Calculated properties

Task: estimate the PBEsol result for ordered Sn<sub>0.5</sub>Si<sub>0.5</sub> (space group Cm).
Answer: formation enthalpy 0.13 eV atom⁻¹

Q: What does rMS-RPBEl give for a neutral Zr vacancy defect (site 3 of 4) in HfZr<sub>4</sub>NbN<sub>6</sub> (space group P3m1) (36-atom cell)?
A: The DOS near E<sub>F</sub> (about ±0.4 eV) is 0.282 states/eV per atom.

Task: estimate the HSE06 result for Ga<sub>3</sub>BNAs<sub>3</sub> (010) (space group Cm) (7.3 Å film).
Answer: calculated E<sub>g</sub> (direct) 1.749 eV

Q: What does rVV10 give for a Rh atom occupying an In lattice site in InSiTe<sub>3</sub> (space group P-31m) (1 in 6)?
A: The energy of substitution is -0.09 eV.

Task: estimate the PBEsol result for Cd substituting for Pd (site 3 of 5) in MnPd14Au (space group P4/mmm) (1 in 28) (remark: doubtful).
Answer: net spin magnetisation per cell 10.02 Bohr magnetons

Task: estimate the HISS result for Mo<sub>4</sub>Cr<sub>3</sub> (100) (space group I4/mmm) (4.5 Å film) (remark: doubtful).
Answer: DOS near E<sub>F</sub> (about ±0.2 eV) 0.650 states/eV per atom

Q: What does r2SCAN give for TaRuCu<sub>2</sub> (100) (space group I4/mmm) (3.6 Å film)?
A: The surface energy is 2.29 J/m².

Task: estimate the HSE06 result for a Te atom occupying a Sb lattice site in Rb<sub>2</sub>SnSb<sub>2</sub> (space group C2/c) (1 in 12).
Answer: a-axis lattice constant 10.85 Å, unit-cell parameter b 14.96 Å, unit cell dimension c 7.512 Å, average distance from the impurity site to the 2 nearest atoms 3.026 Å and per-atom volume change ΔV/V<sub>0</sub> 0.182 %

Q: What does HSE06 give for Ti2Ru4PtAl3 (space group R3m)?
A: The DOS near E<sub>F</sub> (about ±0.4 eV) is 0.271 states/eV per atom.

Q: What does PET-OMat-S (machine-learned potential) give for MgZn2WN4 (space group I-42m)?
A: The VRH shear modulus G is 59.92 GPa, the Young's modulus (Voigt–Reuss–Hill average) is 156.1 GPa, the elastic constant C<sub>11</sub> is 191.6 GPa, the elastic constant C<sub>12</sub> is 102.7 GPa, the elastic constant C<sub>13</sub> is 106.0 GPa and the elastic constant C<sub>33</sub> is 172.9 GPa.

Task: estimate the MACE-MPA-0 (machine-learned potential) result for Ta<sub>5</sub>Pt (100) (space group C2/m) (14.4 Å film).
Answer: surface energy 2.83 J/m²

Task: estimate the r²SCAN+D3(BJ) result for ordered Hf<sub>0.4</sub>Zr<sub>0.6</sub>Se<sub>1.4</sub>Te<sub>0.6</sub> (space group Cm).
Answer: mean atomic volume 27.2 Å3/atom

Q: What does r²SCAN+rVV10 give for a sheet of As2OS2 (space group P1) (2 layers)?
A: The cleavage energy E<sub>cl</sub> is 0.33 J/m².

Q: What does HSE06 give for CdZn<sub>2</sub>S<sub>2</sub>Se (11-20) (space group R3m) (3.9 Å film)?
A: The ionization energy is 6.77 eV.

Q: What does LDA give for ordered Zr<sub>0.5</sub>Ti<sub>0.5</sub>SSe (space group P2/m)?
A: The formation enthalpy is -1.48 eV atom⁻¹.

Q: What does r2SCAN give for Sc<sub>4</sub>TiN<sub>5</sub> (110) (space group I4/mmm) (4.4 Å film)?
A: The surface energy is 1.38 J/m².

Task: estimate the rMS-RPBEl result for MgNiIn (010) (space group Pnma) (10.7 Å film).
Answer: DOS near E<sub>F</sub> (about ±0.2 eV) 0.504 states/eV per atom

Q: What does r2SCAN give for an In atom occupying a Zn lattice site (site 1 of 3) in Sc<sub>2</sub>Zn<sub>3</sub>O<sub>6</sub> (space group R3m) (1 in 9)?
A: The calculated maximum gap around the Fermi energy is 2.171 eV and the calculated highest occupied to lowest unoccupied eigenvalue gap is 0.000 eV.

Q: What does PBEsol give for a neutral vanadium antisite on the P site in VP<sub>2</sub>O<sub>7</sub> (space group P1) (40-atom cell) (remark: doubtful: it relaxed to a cell whose proportions differ from the given one's by over 8%)?
A: The net spin magnetisation per cell is 4 Bohr magnetons and the highest spin magnetic moment among all atomic sites is 0.721 Bohr magnetons.

Task: estimate the PBEsol result for Mg14NbBi (space group P-6m2).
Answer: DOS near E<sub>F</sub> (about ±0.4 eV) 0.504 states/eV per atom

Q: What does MACE-MPA-0 (machine-learned potential) give for ordered Fe<sub>3</sub>Ga<sub>0.5</sub>Al<sub>0.5</sub> (space group P4/mmm)?
A: The elastic constant C<sub>44</sub> is 106.7 GPa and the Poisson's ratio (Hill) is 0.363.

When IrSi (Pnma) is measured, the work function is 5.08 eV (photoemission in UHV).
Q: What does r2SCAN give for iridium monosilicide (010) (space group P2<sub>1</sub>/c) (20.5 Å film)?
A: The work function is 4.73 eV.

Q: What does LDA give for a neutral Sb vacancy defect in Sc<sub>10</sub>Sn<sub>3</sub>Sb<sub>3</sub> (space group P-62m) (32-atom cell)?
A: The DOS near E<sub>F</sub> (about ±0.4 eV) is 0.987 states/eV per atom.

Task: estimate the HSE06 result for a Cs atom occupying a Rb lattice site in Rb<sub>2</sub>CoS<sub>2</sub> (space group Ibam) (1 in 12) (remark: not the ground state).
Answer: calculated maximum gap around the Fermi energy 2.841 eV, calculated highest occupied to lowest unoccupied eigenvalue gap 2.841 eV, net spin magnetisation per cell 18 Bohr magnetons and highest spin magnetic moment among all atomic sites 2.599 Bohr magnetons

Q: What does r2SCAN give for a neutral Ta antisite on the In site in Ta<sub>3</sub>In (space group Pm-3n) (32-atom cell)?
A: The DOS near E<sub>F</sub> (about ±0.4 eV) is 1.036 states/eV per atom.

Task: estimate the MGGAC result for ordered BaMgAl<sub>0.75</sub>Ga<sub>0.25</sub> (space group I4mm).
Answer: DOS near E<sub>F</sub> (about ±0.4 eV) 0.655 states/eV per atom

Q: What does r2SCAN give for BaLaF<sub>5</sub> (space group C2/c)?
A: The a-axis lattice constant is 4.532 Å, the unit-cell parameter b is 16.77 Å and the unit cell dimension c is 6.095 Å.

Q: What does r2SCAN give for a (10-10)-oriented film of ScZr<sub>8</sub> (about 7 Å thick ({11-20} on the underlying hexagonal axes), with Hf for the outermost Zr)?
A: The DOS near E<sub>F</sub> (about ±0.2 eV) is 1.719 states/eV per atom.

Task: estimate the PBEsol result for a Se atom occupying a Cu lattice site in stannite-type CZTS (1 in 10).
Answer: calculated highest occupied to lowest unoccupied eigenvalue gap 0.000 eV

Task: estimate the optB86b-vdW result for Fe<sub>5</sub>Pt<sub>2</sub>PdNi<sub>2</sub> (space group P4/mmm).
Answer: DOS near E<sub>F</sub> (about ±0.4 eV) 0.874 states/eV per atom, spin polarisation in the vicinity of the Fermi level -52.42 % and highest spin magnetic moment among all atomic sites 2.823 Bohr magnetons

Task: estimate the PET-OMat-S (machine-learned potential) result for Mo<sub>5</sub>Ag<sub>2</sub> (space group I4/mmm).
Answer: VRH shear modulus G 59.00 GPa, Young's modulus (Voigt–Reuss–Hill average) 157.9 GPa, elastic constant C<sub>11</sub> 283.2 GPa, elastic constant C<sub>12</sub> 134.5 GPa, elastic constant C<sub>13</sub> 141.3 GPa and elastic constant C<sub>33</sub> 154.0 GPa

Q: What does r2SCAN give for a neutral Ni-on-Zr antisite (6-fold site) in Zr10NiSnSb4 (space group C2) (32-atom cell, from the pure elements)?
A: The formation energy is 1.47 eV.